Simulation summary

ruarsite (RuAsS) (P21/c) was studied in PBEsol (remark: without LO-TO splitting), where its highest-frequency Γ mode without LO–TO splitting equals 459 cm⁻¹.
cubic Mo3Al (Pm-3m) was studied in PBEsol (remark: without LO-TO splitting), where its highest-frequency Γ mode without LO–TO splitting equals 340 cm⁻¹.
Within PBEsol, cubic SrF2 (-1.6% biaxial strain in the (001) plane) (remark: without LO-TO splitting) is found to have a highest-frequency Γ mode without LO–TO splitting of 300 cm⁻¹. Measurements on unstrained SrF2 (fluorite, Fm-3m) find a highest zone-centre phonon of 383 cm⁻¹ (300 K).
Within PET-OMat-S+D3(BJ) (machine-learned potential), rhombohedral ScYN2 (R3m) (remark: without LO-TO splitting) is found to have a highest-frequency Γ mode without LO–TO splitting of 593 cm⁻¹.
Within PBEsol, cubic AlP (remark: without LO-TO splitting) is found to have a highest-frequency Γ mode without LO–TO splitting of 435 cm⁻¹. Experimentally, it has a zone-centre TO phonon of 54.5 meV (zincblende).
tetragonal TaAs (I41md) was studied in PET-OMAD-S (machine-learned potential) (remark: without LO-TO splitting), where its highest-frequency Γ mode without LO–TO splitting equals 263 cm⁻¹. When it is measured, the highest zone-centre phonon is 260.9 cm⁻¹ (non-centrosymmetric body-centred tetragonal, single crystal, 300 K, polarized Raman scattering).
wurtzite ZnTe (at 1.5 GPa) was studied in PBEsol (remark: without LO-TO splitting), where its highest-frequency Γ mode without LO–TO splitting equals 192 cm⁻¹. In the lab, ZnTe (F-43m) at ambient pressure shows a highest zone-centre phonon of 176.8 cm⁻¹ (inelastic neutron scattering at room temperature).
Within PBEsol, trigonal TiNbC (P3m1) (remark: without LO-TO splitting) is found to have a highest-frequency Γ mode without LO–TO splitting of 633 cm⁻¹.
rock-salt TaC (Fm-3m) (+1.6% biaxial strain in the (001) plane) was studied in r²SCAN (remark: without LO-TO splitting), where its highest-frequency Γ mode without LO–TO splitting equals 563 cm⁻¹.
CrB-type CaSi (Cmcm) was studied in PBEsol (remark: without LO-TO splitting), where its highest-frequency Γ mode without LO–TO splitting equals 382 cm⁻¹. In experiments on CaSi (Cmcm), the highest zone-centre phonon is 355.9 cm⁻¹ (film, micro-Raman at room temperature).
Within PBEsol, wurtzite BP (P63mc) (+2% biaxial strain in the (0001) plane) (remark: without LO-TO splitting) is found to have a highest-frequency Γ mode without LO–TO splitting of 784 cm⁻¹. When unstrained BP (zinc blende, F-43m) is measured, the highest zone-centre phonon is 794 cm⁻¹ (300 K, Raman scattering).
gamma-TiAl (P4/mmm) was studied in EAM (force field) (remark: without LO-TO splitting), where its highest-frequency Γ mode without LO–TO splitting equals 411 cm⁻¹.
Within PBEsol, L21 ZrNi2Al (remark: without LO-TO splitting) is found to have a highest-frequency Γ mode without LO–TO splitting of 289 cm⁻¹.
Within PBEsol, Heusler TaRu2Ga (remark: without LO-TO splitting) is found to have a highest-frequency Γ mode without LO–TO splitting of 245 cm⁻¹.
Within PBEsol, Cs2AgSbCl6 double perovskite (Fm-3m) (at 4 GPa) (remark: without LO-TO splitting) is found to have a highest-frequency Γ mode without LO–TO splitting of 318 cm⁻¹. Experimentally, Cs2AgSbCl6 (Fm-3m) at ambient pressure has a highest zone-centre phonon of 288 cm⁻¹ (powder, Raman).
FeSi-type RuSi (P213) was studied in PBE (remark: without LO-TO splitting), where its highest-frequency Γ mode without LO–TO splitting equals 433 cm⁻¹.
wurtzite CuI (P63mc) was studied in PET-OMAD-S (machine-learned potential) (remark: without LO-TO splitting), where its highest-frequency Γ mode without LO–TO splitting equals 156 cm⁻¹. Experimentally, CuI (F-43m) has a highest zone-centre phonon of 126 cm⁻¹ (300 K, inelastic neutron scattering).
Within PBEsol, NaPb (P4/mmm) (remark: without LO-TO splitting) is found to have a highest-frequency Γ mode without LO–TO splitting of 162 cm⁻¹.
Within r²SCAN, trigonal AlIrAgCu (P3m1) (remark: without LO-TO splitting) is found to have a highest-frequency Γ mode without LO–TO splitting of 383 cm⁻¹.
Within PBEsol, hexagonal Ag2O (remark: without LO-TO splitting) is found to have a highest-frequency Γ mode without LO–TO splitting of 329 cm⁻¹. Experiment gives Ag2O (Pn-3m) a highest zone-centre phonon of 540 cm⁻¹ (powder, 300 K, far-infrared absorption).
antiperovskite Ti3InC (Pm-3m) was studied in LDA (remark: without LO-TO splitting), where its highest-frequency Γ mode without LO–TO splitting equals 677 cm⁻¹.
Within PET-OMAD-S (machine-learned potential), B2 TiRu (Pm-3m) (remark: without LO-TO splitting) is found to have a highest-frequency Γ mode without LO–TO splitting of 215 cm⁻¹.
Within r²SCAN, MoPd3 (I4/mmm) (remark: without LO-TO splitting) is found to have a highest-frequency Γ mode without LO–TO splitting of 222 cm⁻¹.
Within r²SCAN, δ-AuSn (P63/mmc) (remark: without LO-TO splitting) is found to have a highest-frequency Γ mode without LO–TO splitting of 155 cm⁻¹.
Within PET-OMAD-S (machine-learned potential), tetragonal MgZnTe2 (P-4m2) (remark: without LO-TO splitting) is found to have a highest-frequency Γ mode without LO–TO splitting of 270 cm⁻¹.
Within PET-OMAD-S (machine-learned potential), rhombohedral RbInSe2 (R-3m) (remark: without LO-TO splitting) is found to have a highest-frequency Γ mode without LO–TO splitting of 184 cm⁻¹.
rock-salt ScSe (Fm-3m) was studied in r²SCAN (remark: without LO-TO splitting), where its highest-frequency Γ mode without LO–TO splitting equals 238 cm⁻¹.
zircon-type LuVO4 (at 9 GPa) was studied in PBEsol (remark: without LO-TO splitting), where its highest-frequency Γ mode without LO–TO splitting equals 954 cm⁻¹. Experimentally, LuVO4 (I41/amd) at ambient pressure has a highest zone-centre phonon of 900 cm⁻¹ (single crystal, polarized micro-Raman spectroscopy).
antifluorite Mg2Sn (Fm-3m) (on the lattice of Mg2Pb) was studied in LDA (remark: without LO-TO splitting), where its highest-frequency Γ mode without LO–TO splitting equals 210 cm⁻¹. In experiments on unstrained Mg2Sn (antifluorite, Fm-3m), the highest zone-centre phonon is 221 cm⁻¹ (ceramic, 300 K, Raman spectroscopy).
tetragonal CaPd2Ge2 (I4/mmm) was studied in PBEsol (remark: without LO-TO splitting), where its highest-frequency Γ mode without LO–TO splitting equals 235 cm⁻¹.
Within EAM (force field), trigonal AgCuAl (P3m1) (remark: without LO-TO splitting) is found to have a highest-frequency Γ mode without LO–TO splitting of 260 cm⁻¹.
rhombohedral CaCN2 (R-3m) was studied in PBEsol (remark: without LO-TO splitting), where its highest-frequency Γ mode without LO–TO splitting equals 2085 cm⁻¹. When it is measured, the highest zone-centre phonon is 2031 cm⁻¹ (powder, IR absorption).